Formula; Symmetry; System; Theory; Remark; Result; experiment
Au2Rh6Zr; Immm, #71; -; PET-MAD-S 1.6 (machine-learned potential); -; "shear modulus (Hill average) 83.31 GPa; Young's modulus (Hill average) 219.8 GPa; Poisson's ratio (Hill average) 0.319; longitudinal speed of sound in a polycrystal 4.843 km/s; transverse speed of sound in a polycrystal 2.495 km/s; elastic Debye temperature 335.8 K"; -
ZrP2O6H2; P-3m1, #164; -0.8% (0001) biaxial strain; rev-vdW-DF2; -; volume 12.6 Å³ per atom; unstrained ZrP2O6H2 (P-3m1): volume 12.89 Å³/atom (diffraction)
NbV4Rh; F-43m; -3% uniaxial strain along [001]; LDA; -; "density of states within about 0.2 eV of the Fermi level 1.239 states/eV per atom; energy relative to the unstrained cell 7.092 meV/atom; uniaxial stress, positive in tension -5.470 GPa"; -
K2SCl4I2; I4/mmm, #139; -; LDA; -; volume 27.0 Å³ per atom; -
ordered CdS0.125Se0.875; P3m1, #156; -; mBEEF; doubtful: it includes the strain energy of another functional's geometry; formation energy -0.69 eV per atom; -
C49 titanium disilicide; -; -; OFR2; doubtful: it includes the strain energy of another functional's geometry; formation energy -0.54 eV per atom; TiSi2 (Fddd): formation enthalpy -170.9 kJ/mol (powder, high-temperature calorimetry)
CoCa2O3; Immm, #71; -; GGA-PBEsol; -; "density 4.359 g/cm³; mean distance to the nearest neighbour 2.011 Å; lattice constant a 3.284 Å; lattice constant b 3.598 Å; lattice constant c 12.06 Å; mean distance from the Co site to its 4 nearest neighbours 1.860 Å"; -
AgLiCdSiSe4; I-4; -; GGA-PBEsol; -; theoretical band gap 1.07 eV; -
NiPt3Fe3Mn; Pmm2, #25; -; GGA-PBEsol; -; net magnetic moment 1.68 μB per atom; -
MnCo2Pb; Fm-3m; -; r²SCAN; -; net magnetic moment 1.39 μB per atom; -
WRu2Pt; Amm2; -3% biaxial strain in the (001) plane; PET-OMat-S (machine-learned potential); -; volume 14.3 Å³ per atom; -
Pt2V2Se7Te; P3m1, #156; (10-10)-layered antiferromagnetic order; HSE06+D3(BJ); -; net magnetic moment 0.00 μB per atom; -